Simulation summary

Compound  Symmetry  Case  Method  Remark  Highest phonon wavenumber at q = 0 (without LO–TO splitting) [1/cm]  measured
RbZnP  P4/nmm  -  DFT-PBEsol  without LO-TO splitting  274  -
Au<sub>3</sub>AgZn<sub>4</sub>  R-3m  +2.25% shear strain between [0001] and [11-20]  DFT-PBEsol  without LO-TO splitting  165  -
CdI2-type HfS<sub>2</sub>  -  +0.5% biaxial strain in the (0001) plane  r2SCAN+D3(BJ)  without LO-TO splitting  336  unstrained HfS2 (1T, P-3m1): highest zone-centre phonon = 340.2 cm⁻¹ (300 K, Raman scattering)
Cs<sub>3</sub>TaS<sub>2</sub>Se<sub>2</sub>  Fmm2  -1% biaxial strain in the (001) plane  MACE-MPA-0 (machine-learned potential)  without LO-TO splitting  406  -
LiC2HO2  P-1  +1.5% uniaxial strain along [100]  DFT (r2SCAN)  without LO-TO splitting  3179  -
Ti<sub>4</sub>ZnInO<sub>2</sub>  P-6m2  -  MACE-MPA-0 (machine-learned potential)  without LO-TO splitting  337  -
Sc<sub>3</sub>S<sub>2</sub>  R-3m  -  hybrid DFT (HSE06)  without LO-TO splitting  339  -
ScInN2  Pmmn  -  PET-OMAD-S (machine-learned potential)  without LO-TO splitting  564  -
brownmillerite Ba<sub>2</sub>In<sub>2</sub>O<sub>5</sub>  -  +2.4% uniaxial strain along [100], other dimensions held  DFT (r2SCAN)  without LO-TO splitting  634  -
Cd<sub>5</sub>Cu  P4/mmm  on the lattice of Au5Cu  PET-MAD-S 1.6 (machine-learned potential)  without LO-TO splitting  210  -
CaHg<sub>2</sub>Zn<sub>2</sub>Se<sub>5</sub>  I-4m2  -  PET-OMAD-S (machine-learned potential)  without LO-TO splitting  265  -
Au<sub>3</sub>NbTe<sub>4</sub>  P-43m  -  PET-MAD-S 1.6+D3(BJ) (machine-learned potential)  without LO-TO splitting  222  -
AuSnSb2  Cmmm  at 2 GPa  DFT-PBEsol  without LO-TO splitting  147  -
Al<sub>2</sub>RuCu  Fm-3m  -  DFT-PBEsol  without LO-TO splitting  326  -
WMn2Si  Fm-3m  -  DFT (LDA)  without LO-TO splitting  345  -
ZnAu<sub>2</sub>Sn  Fm-3m  -  DFT-PBEsol  without LO-TO splitting  107  -